formula  space group  experiment  method  result
L12 MnPt3  Pm-3m  a = 3.897 Å (diffraction)  r2SCAN  ρ<sub>calc</sub> 17.80 g/cm³; nearest-neighbor distance averaged over all atoms 2.764 Å; lattice parameter a 3.909 Å; Pt-site bond length averaged over the 12 nearest neighbours 2.764 Å
ordered Mg<sub>0.5</sub>Zn<sub>0.5</sub>Ga<sub>0.5</sub>Al<sub>1.5</sub>O<sub>4</sub>  R3m  -  PBEsol  computed electronic band gap 3.9 eV